Computed values

## cubic Ba2YNbO6 in Fm-3m
WC results
calculated smallest direct gap: 3.057 eV
lab value: band gap 3.8 eV (powder, diffuse reflectance)

## Zr3GeO8 in I-42m, at 4.5 GPa
HSE06 results
cell parameter a: 4.975 Å
c-axis length: 10.37 Å
volumetric mass density: 6.138 g/cm^3
average nearest-neighbor distance ⟨dNN⟩: 1.931 Å
minimum first-shell coordination distance d_min of O: 1.766 Å
longest O bond length in the first coordination shell: 2.150 Å
lab value: Zr3GeO8 (I-42m) at ambient pressure: a = 5.005, c = 10.55 Å (neutron diffraction)

## triclinic Bi2SO5 in P1
HSE06 results
cell parameter a: 4.163 Å
lattice constant b: 4.263 Å
c-axis length: 6.996 Å
volumetric mass density: 7.479 g/cm^3
average nearest-neighbor distance ⟨dNN⟩: 1.826 Å
minimum first-shell coordination distance d_min of S: 1.481 Å

## monoclinic Zn3SbI3 in Pm
PBEsol+SOC results
calculated smallest direct gap: 0.877 eV

## HfTiPd2Ge4 in P4mm, on the lattice of HfTiNi2Ge4
PBEsol results
bulk elastic modulus: 190 GPa

## HfTaSnSe6 in Cm, at 1.5 GPa
r²SCAN+D3(BJ) results
V/N: 24 Å³/atom

## TaRhAl5 in P4/mmm, on the lattice of ZrRhAl5
SOGGA results
density of states N(E) averaged over approximately EF ± 0.2 eV: 0.486 states/eV per atom
GH: 60.93 GPa
isotropic Young's modulus in the Voigt–Reuss–Hill (VRH) scheme: 155.4 GPa
elastic stiffness constant C11: 199.8 GPa
elastic stiffness constant C12: 60.82 GPa
elastic stiffness constant C13: 79.34 GPa

## monoclinic ordered Cd0.2Mg0.8Se0.3S0.1Te0.6 in Pm
r2SCAN results
hole conductivity effective mass (directional harmonic mean): 0.400 m0

## trigonal KMnVF6 in P312, (0001) in-plane biaxial strain of -3%
LDA+U results
max. atomic spin moment ms: 4.539 Bohr magnetons

## trigonal TaNb2WCo8 in P3m1
r2SCAN results
elastic stiffness constant C33: 466.9 GPa
elastic stiffness constant C44: 79.87 GPa
Poisson's ratio (Voigt–Reuss–Hill average): 0.316
longitudinal sound speed in the polycrystalline material: 6.058 km/s
transverse acoustic velocity vT in polycrystalline form: 3.144 km/s
θD from the mean sound velocity: 454.9 K

## tetragonal Rb2MnI4 in I4/mmm
PBEsol results
remark: not the ground state
lowest optical phonon frequency at Γ (imaginary shown as negative): 27.59 cm⁻¹

## monoclinic C6H18Cl4P2Si in P21/c, at 2 GPa
r²SCAN+rVV10 results
remark: doubtful
hole conductivity effective mass (directional harmonic mean): 2.262 m0

## B2 TiRu in Pm-3m, under uniaxial strain of -0.5% in the [111] direction
TPSS results
reflectivity at 589 nm: 60.74 %
index of refraction at 589 nm: 5.618
k at 589 nm: 3.666
index of refraction at 193 nm: 0.841
k at 193 nm: 2.786

## cubic MnCo2Sn in Fm-3m
rSCAN results
magnetic moment per atom: 1.3 μ_B/atom
lab value: saturation moment per atom 1.27 μB (saturation magnetisation)

## rhombohedral ZrV2CrC4 in R3m
EV93 results
magnetic moment per atom: 0.2 μ_B/atom

## monoclinic C7H3F2As in P21/m
GW (G0W0 from r²SCAN) results
calculated bandgap energy: 4.2 eV